With HISS, we obtain for Er2CCl2 [P-3m1] a theoretical band gap of 0.18 eV.
With LAK, we obtain for YInCO [R-3m] a volume of 16.2 Å³ per atom.
With PET-OMat-S (machine-learned potential), we obtain for Fe4Rh [I4/m] an energy of formation of -0.02 eV per atom.
Calculations on WMo4Ni [P3m1] with BEEF-vdW (remark: doubtful: it includes the strain energy of another functional's geometry) yield an energy of formation of 0.37 eV per atom.
With EAM (force field), we obtain for NiAg4Al5 [P3m1] (remark: doubtful: it relaxed to a cell whose proportions differ from the given one's by over 8%) a volume of 16.3 Å³ per atom.
With WC, we obtain for Zr2Ta3Cr [R-3m] (+2.4% uniaxial strain along [1-100], other dimensions held) a reflectance at 589 nm of 62.51 %, a refractive index at 589 nm of 3.875, an extinction coefficient at 589 nm of 4.192, a refractive index at 193 nm of 1.196 and an extinction coefficient at 193 nm of 2.621.
Calculations on Rb3K3Cd6AsP5 [P31m] with HSE06 hybrid DFT yield a lattice constant a of 7.684 Å, a lattice constant c of 10.45 Å, a density of 3.971 g/cm³ and a mean distance to the nearest neighbour of 2.912 Å.
Calculations on GaScO3 [R3m] with DFT (PBEsol) yield a mean electron mass of 0.28 electron masses.
With GLLB-SC, we obtain for Bi2Se2ICl [P3m1] a theoretical smallest direct gap of 2.004 eV.
With mBJ, we obtain for Ge2N2O [Cmc21] (-2% uniaxial strain along [010]) a theoretical smallest direct gap of 4.774 eV.
With r2SCAN+D3(BJ), we obtain for Cu2SnGeS6 [R3] a density of 4.338 g/cm³, a mean distance to the nearest neighbour of 2.236 Å, a lattice constant a of 6.093 Å, a lattice constant c of 18.25 Å and a mean distance from the Cu site to its 3 nearest neighbours of 2.175 Å.
Calculations on YLuO3 [R-3c] with SCAN yield an energy of formation of -3.75 eV per atom.
Calculations on BeHgZnS3 [Imm2] with HSE06 hybrid DFT yield an onset of strong absorption (10 per μm) of 3.338 eV, a reflectance at 589 nm of 19.84 %, a refractive index at 589 nm of 2.607, an extinction coefficient at 589 nm of 0.000, a refractive index at 193 nm of 2.876 and an extinction coefficient at 193 nm of 1.131.
Calculations on CoAg5Al [I4mm] with PET-OMat-S (machine-learned potential) yield a lowest optical phonon at the zone centre (negative if imaginary) of 47.38 cm⁻¹.
With DFT (PBEsol), we obtain for Cd3MnTe4 [R3m] (spins ferromagnetic) a volume of 33.2 Å³ per atom.
With r2SCAN meta-GGA, we obtain for Hg2GeTe4 [I-4] ((100) biaxial strain, ε = -3%) a theoretical band gap of 0.30 eV. Measurements on unstrained Hg2GeTe4 (I-4) find a band gap of 0.4 eV (polycrystal, Goldsmid-Sharp estimate from the measured Seebeck maximum).